PET-OMat-S (machine-learned potential) run on InGaSb2 (P3m1), -3% biaxial strain in the (0001) plane finished: lowest optical phonon at the zone centre (negative if imaginary) = 31.15 cm⁻¹
SevenNet-l3i5 (machine-learned potential) run on tetragonal ordered MnCd0.5Zn0.5O2 (P4/mmm) (remark: not the ground state) finished: lowest optical phonon at the zone centre (negative if imaginary) = 69.14 cm⁻¹
PET-OMat-S (machine-learned potential) run on tetragonal MnNbC (I-4m2) finished: lowest optical phonon at the zone centre (negative if imaginary) = 149.7 cm⁻¹
MACE-MPA-0 (machine-learned potential) run on rutile TiO2, +2% [001] uniaxial strain finished: lowest optical phonon at the zone centre (negative if imaginary) = -159.2 cm⁻¹
PET-OMat-S+D3(BJ) (machine-learned potential) run on trigonal ZrSnS2Se2 (P-3m1) finished: lowest optical phonon at the zone centre (negative if imaginary) = 31.44 cm⁻¹
MACE-MPA-0 (machine-learned potential) run on SnPbSi6 (P-42m) finished: lowest optical phonon at the zone centre (negative if imaginary) = 61.03 cm⁻¹
GFN1-xTB (tight binding) run on hexagonal BN, +2% [1-100] uniaxial strain finished: lowest optical phonon at the zone centre (negative if imaginary) = 18.25 cm⁻¹
MACE-MPA-0 (machine-learned potential) run on cubic YInCs2Br6 (Fm-3m), using the Cs2NaYBr6 cell parameters finished: lowest optical phonon at the zone centre (negative if imaginary) = -45.03 cm⁻¹
DFT (PBEsol) run on trigonal Zn2HgSeTe2 (P3m1), (0001) in-plane biaxial strain of -3.6%, no out-of-plane cell relaxation finished: lowest optical phonon at the zone centre (negative if imaginary) = 14.10 cm⁻¹
PET-OMat-S (machine-learned potential) run on PbZnSSe (Pmm2) finished: lowest optical phonon at the zone centre (negative if imaginary) = -99.44 cm⁻¹
SevenNet-l3i5 (machine-learned potential) run on MgHg2S2Se (P3m1) finished: lowest optical phonon at the zone centre (negative if imaginary) = 25.64 cm⁻¹
PBE+D3(BJ) run on InS (P63/mmc) finished: lowest optical phonon at the zone centre (negative if imaginary) = 24.89 cm⁻¹
DFT (PBEsol) run on LiRhAl2 (Fm-3m) finished: lowest optical phonon at the zone centre (negative if imaginary) = 215.5 cm⁻¹
SevenNet-0 (machine-learned potential) run on cubic SnZrBa2O6 (Fm-3m) finished: lowest optical phonon at the zone centre (negative if imaginary) = 73.49 cm⁻¹
PET-OMat-S (machine-learned potential) run on Y2Sc3N5 (R-3m) finished: lowest optical phonon at the zone centre (negative if imaginary) = 105.2 cm⁻¹
r²SCAN+D3(BJ)-ATM run on hexagonal ordered W0.5Mo0.5S2 (P-6m2) finished: lowest optical phonon at the zone centre (negative if imaginary) = 26.46 cm⁻¹, mean electronic relative permittivity = 11.10, long-wavelength refractive index (mean over directions) = 3.332
PET-OMat-S (machine-learned potential) run on monoclinic Ti2SnHfO8 (P2) finished: lowest optical phonon at the zone centre (negative if imaginary) = 107.1 cm⁻¹
DFT (PBE) run on trigonal ordered Sn0.25Si0.75C (P3m1), (0001) in-plane biaxial strain of +2.25%, no out-of-plane cell relaxation finished: lowest optical phonon at the zone centre (negative if imaginary) = 115.4 cm⁻¹, mean electronic relative permittivity = 7.961
MACE-MPA-0 (machine-learned potential) run on Zr3VCN3 (Amm2) finished: lowest optical phonon at the zone centre (negative if imaginary) = 87.37 cm⁻¹
DFT (PBE) run on SnSi7 (P-43m), -0.5% biaxial strain in the (001) plane finished: lowest optical phonon at the zone centre (negative if imaginary) = 95.56 cm⁻¹
PET-OMat-S (machine-learned potential) run on orthorhombic WNbSi4 (Amm2) finished: lowest optical phonon at the zone centre (negative if imaginary) = 93.35 cm⁻¹
MACE-MPA-0+D3(BJ) (machine-learned potential) run on cubic TiSrO3 (Pm-3m) finished: lowest optical phonon at the zone centre (negative if imaginary) = -72.81 cm⁻¹
PET-OMat-S (machine-learned potential) run on CaCdCl4, sheet, -3% uniaxial strain in its plane, at right angles to a shortest lattice vector finished: lowest optical phonon at the zone centre (negative if imaginary) = 52.24 cm⁻¹
DFT (PBE) run on chalcopyrite MgSiN2 (I-42d), at 7.5 GPa finished: lowest optical phonon at the zone centre (negative if imaginary) = 301.5 cm⁻¹, mean electronic relative permittivity = 4.392
MACE-MPA-0 (machine-learned potential) run on B1 LaAs, (001) biaxial strain, ε = -2% finished: lowest optical phonon at the zone centre (negative if imaginary) = 110.6 cm⁻¹
PET-MAD-S 1.6 (machine-learned potential) run on trigonal HfSiC2 (P3m1) finished: lowest optical phonon at the zone centre (negative if imaginary) = 48.69 cm⁻¹
EAM (force field) run on Co4Cu3Al7 (P3m1) (remark: doubtful: it relaxed to a cell whose proportions differ from the given one's by over 8%) finished: lowest optical phonon at the zone centre (negative if imaginary) = 24.83 cm⁻¹
DFT (PBEsol) run on trigonal ordered Ga0.5Al0.5N (P3m1), +3% [0001] uniaxial strain finished: lowest optical phonon at the zone centre (negative if imaginary) = 179.0 cm⁻¹, mean electronic relative permittivity = 5.228, long-wavelength refractive index (mean over directions) = 2.286, birefringence (extraordinary less ordinary index) = 0.070; vs lab value: Ga0.5Al0.5N (alloy, P63mc): electronic permittivity = 4.4 (film, in the basal plane, infrared ellipsometry)
PET-MAD-S 1.6 (machine-learned potential) run on tetragonal BiCuRb2F6 (P4/mmm) finished: lowest optical phonon at the zone centre (negative if imaginary) = -40.10 cm⁻¹
PET-OMat-S (machine-learned potential) run on rhombohedral Fe4CdCaO8 (R3m) finished: lowest optical phonon at the zone centre (negative if imaginary) = 110.9 cm⁻¹
PET-OMat-S (machine-learned potential) run on zinc blende CdSe, +3% [001] uniaxial strain finished: lowest optical phonon at the zone centre (negative if imaginary) = 151.9 cm⁻¹
DFT (PBEsol) run on HgZnS2 (P3m1), at 1 GPa finished: lowest optical phonon at the zone centre (negative if imaginary) = 34.44 cm⁻¹